{"formula": "ThCr2Si2-type LaCo₂P₂", "case": "moments aligned ferromagnetically", "xc": "r2SCAN meta-GGA", "mean density of states in a window of roughly ±0.4 eV centred on EF [states/eV per atom]": 0.625, "near-EF spin polarization [%]": 26.33, "largest local magnetic moment (spin contribution) [μB]": 0.577, "measured": "LaCo2P2 (tetragonal ThCr2Si2-type, I4/mmm): ordered moment = 0.44 μB (for Co, neutron powder diffraction)"}
{"formula": "rhombohedral Sb", "sg": "R3̄m, rhombohedral", "case": "biaxial ε∥ = +2.4%, (0001) plane", "xc": "DFT-LDA", "V/N [Å³ per atom]": 30, "measured": "unstrained Sb (R-3m): volume = 30.21 Å³/atom (299 K, diffraction)"}
{"formula": "BaPbZr2O6", "sg": "Pmm2", "xc": "r2SCAN meta-GGA", "remark": "doubtful", "harmonic mean of the directional hole effective masses [m_0]": 1.771}
{"formula": "beta-BeO", "xc": "GW (G₀W₀@PBE)", "computed band-gap energy [eV]": 10.0, "measured": "BeO (wurtzite, P63mc): band gap = 10.6 eV"}
{"formula": "FeGa₃", "sg": "P4₂/mnm, tetragonal", "xc": "LAK", "electron band mass [m_0]": 0.97}
{"formula": "MgHgZn₂Te₄", "sg": "P4̄m2, tetragonal", "xc": "DFT (PBEsol)", "electron band mass [m_0]": 0.06}
{"formula": "ilmenite-type LiTaO₃", "sg": "R3̄, rhombohedral", "case": "shear strain of +1.8% between the [112̄0] and [0001] directions", "xc": "DFT (PBE)", "ΔE vs. the undeformed cell [meV per atom]": 0.164, "shearing stress (τ) [GPa]": 0.255}
{"formula": "TiVC", "sg": "P3m1, trigonal", "xc": "MACE-MPA-0 (machine-learned potential)", "lowest zone-center optical phonon frequency (negative if imaginary) [1/cm]": 210.6}
{"formula": "Pd₃Pt₃GeSi₂", "sg": "P6̄, hexagonal", "xc": "MACE-MPA-0 (machine-learned potential)", "K0 [GPa]": 184}
{"formula": "CrTiCN", "sg": "R3m, rhombohedral", "xc": "DFT (PBEsol)", "net magnetic moment μ [μ_B/atom]": 0.4}
{"formula": "Sn₄C₉Si₃", "sg": "P3m1, trigonal", "case": "under an applied pressure of 8 GPa", "xc": "rev-vdW-DF2", "mean density of states in a window of roughly ±0.4 eV centred on EF [states/eV per atom]": 0.167}
{"formula": "Zr2NO", "sg": "R-3m", "xc": "SevenNet-0 (machine-learned potential)", "K0 [GPa]": 202}
{"formula": "ZrNCl", "case": "sheet, +1.2% biaxial strain in its plane", "xc": "DFT (PBEsol)", "ΔE vs. the undeformed cell [meV per atom]": 3.516, "avg. in-plane σ2D (tension > 0) [N/m]": 2.047}
{"formula": "Li₂CoMn₃O₈", "sg": "R3̄m, rhombohedral", "case": "+2% strain applied along the [112̄0] axis", "xc": "MACE-MPA-0 (machine-learned potential)", "ΔE vs. the undeformed cell [meV per atom]": 0.845, "stress along the uniaxial loading direction (positive for tension) [GPa]": 1.831}
{"formula": "CuInSn₂O₆", "sg": "Pmm2, orthorhombic", "case": "+2.4% strain applied along the [001] axis", "xc": "DFT (PBEsol)", "net magnetic moment μ [μ_B/atom]": 0.0}
{"formula": "NdNiAuSi3", "sg": "P-6m2", "xc": "DFT (PBE)", "heat of formation [eV atom⁻¹]": -0.4}
{"formula": "HfZr₂N₃", "sg": "P6̄m2, hexagonal", "case": "biaxial ε∥ = -0.5%, (0001) plane", "xc": "PET-OMAD-S (machine-learned potential)", "V/N [Å³ per atom]": 12}
{"formula": "BaCaTi₂O₆", "sg": "Fm3̄m, cubic", "xc": "HSEsol", "computed minimum direct band gap [eV]": 3.281}
{"formula": "VSe₂", "sg": "P3̄m1, trigonal", "case": "cell parameters taken from VS₂", "xc": "DFT-LDA", "mean density of states in a window of roughly ±0.2 eV centred on EF [states/eV per atom]": 0.665, "avg. Fermi velocity vF [10⁵ m/s]": 3.790}
{"formula": "BaFe₂HfO₆", "sg": "R32, rhombohedral", "xc": "DFT-LDA", "mean density of states in a window of roughly ±0.2 eV centred on EF [states/eV per atom]": 0.538, "near-EF spin polarization [%]": -47.18, "largest local magnetic moment (spin contribution) [μB]": 3.179}
{"formula": "CdHgZnTe₃", "sg": "Imm2, orthorhombic", "case": "biaxial ε∥ = -1.5%, (001) plane", "xc": "DFT (PBEsol)", "V/N [Å³ per atom]": 32}
{"formula": "Ga3AlAs4", "sg": "P3m1", "xc": "AM05", "computed minimum direct band gap [eV]": 0.618, "measured": "Ga0.75Al0.25As (alloy, F-43m): band gap = 1.81 eV (film, 300 K, direct, reflectivity)"}
{"formula": "Mn₂HfSnO₆", "sg": "R3, rhombohedral", "xc": "LDA+U", "computed band-gap energy [eV]": 2.1}
{"formula": "hexagonal-diamond Ge", "case": "initial structure: lonsdaleite", "xc": "HSE06 hybrid DFT", "computed band-gap energy [eV]": 0.0}